First-principles data

Crystal  Symmetry  Method  Result  measured
calcium ferrite-type magnesium aluminate  -  Boltzmann equation in r2SCAN  proportion of κL due to wave-like phonon tunnelling at 600 K (Boltzmann equation, r2SCAN) 30.32 %; ratio of largest to smallest principal lattice thermal conductivity at 600 K from the phonon Boltzmann equation at the r²SCAN level 2.41; κ_lat along the lowest-conductivity axis (T = 600 K, BTE, r²SCAN) 3.48 W/(m K); average phonon broadening relative to mode frequency at 600 K from the BTE with the r2SCAN functional 4.16 %; mean phonon thermal conductivity at 600 K calculated with the r2SCAN functional 5.25 W/(m K)  -
BiLa4Se3  Pmmm  r²SCAN  electron-phonon resistivity at room temperature along the direction of highest conductivity 31.22 μΩ·cm  -
cubic spinel zinc indate(100) surface  -  r²SCAN  ionization energy 6.00 eV  -
Ga2GeSe  I-42d  HSE  smallest vertical energy difference, up to 5 eV, between the electron band and the next band near the conduction band edge in HSE06 0.83 eV  -
MnRh3  Pm-3m  r²SCAN  maximum on-site magnetic moment 3.73 μB; magnetisation μ0M 0.00 T; unsigned degree of spin polarisation at EF 0.00 %; energy change from FM to the most stable non-FM ordering -131 meV per magnetic atom  -
ordered In0.75Al0.25Bi  P-43m  Meep, on r2SCAN+rVV10  wire-grid PER at 193 nm 7.5 dB; WGP transmittance at 193 nm 26 %  -
GaIn2Cu3Se6  C2  r2SCAN+rVV10  r2SCAN phonon thermal conductivity in the a direction at room temperature from Boltzmann transport theory 5.60 W/(m K); BTE-calculated b-direction phonon thermal conductivity κph at room temperature in r2SCAN 5.82 W/(m K); lattice thermal conductivity κL in the c direction at room temperature from the phonon BTE with the r2SCAN functional 6.08 W/(m K); phonon mean free path at which the normalized cumulative κL reaches 0.5 (BTE with r2SCAN, T = 300 K) 212.7 nm; isotope-pure κph at room temperature, averaged over directions (BTE, r2SCAN) 5.84 W/(m K); 4-phonon to total scattering rate ratio τ_4ph⁻¹/τ_tot⁻¹ for heat-carrying modes at room temperature (r2SCAN with dispersion correction) 16.1 %  -
TiBa4O6  R-3c  derived from AMSET without the carriers' screening of phonons (r2SCAN's bands fitted to HSE06's, with spin-orbit coupling), and from the phonons' Boltzmann equation (r2SCAN)  maximum p-type thermoelectric figure of merit at 900 K (κL scaled from 300 K) 0.094  -
sodium orthoantimonate(010) surface  P2/c  r²SCAN  surface formation energy 0.71 J/m^2  -
SnFeMn  P-3m1  r²SCAN  V/N 15.6 Å3/atom  -
BeCa2N2  P2_1/c  HSE  calculated smallest direct gap 3.44 eV  -
CoF2  P42/mnm  r2SCAN+U  V/N 11.7 Å3/atom  volume = 11.69 Å³/atom (diffraction)